CdSe (R-3m); rev-vdW-DF2; polycrystalline shear modulus in the Voigt-Reuss-Hill approximation 12.36 GPa; Young's modulus E in the Hill approximation 31.99 GPa; single-crystal elastic constant C11 65.94 GPa; single-crystal elastic constant C12 31.51 GPa; single-crystal elastic constant C13 11.21 GPa [experiment: CdSe (P63mc): shear modulus 15.29 GPa (polycrystal, 295 K, from pulse-echo speeds of sound), Young's modulus 42 GPa]
TiPdNi4 (F-43m), +2.4% uniaxial deformation along [001]; vdW-DF2; volume 13.4 Å³/atom
YAgSSe (P21), at 2 GPa; HSE06; longest Y–neighbour distance in the first coordination sphere 2.858 Å; relative volume change -2.980 %
HfNi6Ge6 (P6/mmm), +1.5% biaxial strain in the (0001) plane; MACE-MPA-0 (machine-learned potential); volume 14.0 Å³/atom
Pb2Mg5S4Se3 (R3m); PBEsol; ΔHf -1.01 eV/atom
BaLi4P2 (R-3m); PET-OMat-S (machine-learned potential); incompressibility 39 GPa
Hf5VC6 (C2/m); PET-OMAD-S (machine-learned potential); polycrystalline shear modulus in the Voigt-Reuss-Hill approximation 166.6 GPa; Young's modulus E in the Hill approximation 405.0 GPa; VRH Poisson's ratio 0.216; aggregate compressional wave velocity VP 6.173 km/s; aggregate shear-wave velocity VS 3.716 km/s; Debye temperature from elastic constants 539.7 K
MgCd2SSe2 (Cm); PBEsol; volume 26.2 Å³/atom
Cu2CdSiTe4 (Fmm2); mBJ; median photon energy of the optical transitions 3.979 eV
CaWSe4 (I41/a); PBEsol (remark: without LO-TO splitting); maximum zone-center phonon frequency (no LO-TO splitting) 311 cm⁻¹
BaAl4 (I4/mmm), (001) plane strained biaxially by +1.5%; r²SCAN (remark: without LO-TO splitting); maximum zone-center phonon frequency (no LO-TO splitting) 323 cm⁻¹
chalcopyrite zinc germanium arsenide (I-42d), under an applied pressure of 0.5 GPa; PBEsol; single-crystal elastic constant C33 106.7 GPa; single-crystal elastic constant C44 52.52 GPa; VRH Poisson's ratio 0.261; aggregate compressional wave velocity VP 4.814 km/s; aggregate shear-wave velocity VS 2.738 km/s; Debye temperature from elastic constants 322.1 K [experiment: ZnGeAs2 (I-42d) at ambient pressure: transverse speed of sound 2.73 km/s, Debye temperature 263 K (from elastic constants)]
NbCu3Al (Cmcm); MACE-MPA-0 (machine-learned potential) (remark: without LO-TO splitting); maximum zone-center phonon frequency (no LO-TO splitting) 291 cm⁻¹
CaPt6B2 (P6/mmm), under an applied pressure of 1.5 GPa; PBEsol+SOC; volume 15.9 Å³/atom
face-centered cubic argon; r²SCAN+D3(BJ); average electron effective mass 0.57 mₑ [experiment: electron mass 0.5 m_e (solid, from Wannier series of Xe impurity, impurity exciton spectra)]
AuRhGeS4 (Imma), (100) plane strained biaxially by -1.5%; PBEsol; total energy per atom referenced to zero strain 4.592 meV/atom; mean biaxial stress (tension positive) -2.616 GPa
NiCo6Ge (P-6m2); LDA (remark: without LO-TO splitting); maximum zone-center phonon frequency (no LO-TO splitting) 305 cm⁻¹
V2PdNi3 (P4/mmm); HSE06; volume 11.9 Å³/atom
ZrTa2Ti3Sn3 (Amm2), constrained to the Hf2ZrTi3Sn3 lattice; HSE06; average DOS within approximately ±0.2 eV of the Fermi level 0.365 states/eV per atom
Mn3Co5 (Pmm2), +3% biaxial strain in the (001) plane; PBEsol+DMFT; largest lasting magnetic moment of any d shell in the paramagnetic regime 0.936 μB; largest unscreened (instantaneous) d-shell local moment 2.306 μB; mass enhancement factor 1.814
Cs2LiMnH6 (P-3m1); PET-OMat-S (machine-learned potential); single-crystal elastic constant C44 6.62 GPa; VRH Poisson's ratio 0.237; aggregate compressional wave velocity VP 3.103 km/s; aggregate shear-wave velocity VS 1.821 km/s; Debye temperature from elastic constants 235.2 K
NbAg2 (Immm); WC (remark: without LO-TO splitting); maximum zone-center phonon frequency (no LO-TO splitting) 187 cm⁻¹
Cu3Co4Ni5 (Pmm2), under an applied pressure of 10 GPa; AM05; average DOS within approximately ±0.4 eV of the Fermi level 1.322 states/eV per atom; spin polarization near EF -61.09 %; largest atomic spin magnetic moment 1.621 μB
CsKS (Pnma), constrained to the RbKS lattice; PBEsol; incompressibility 27 GPa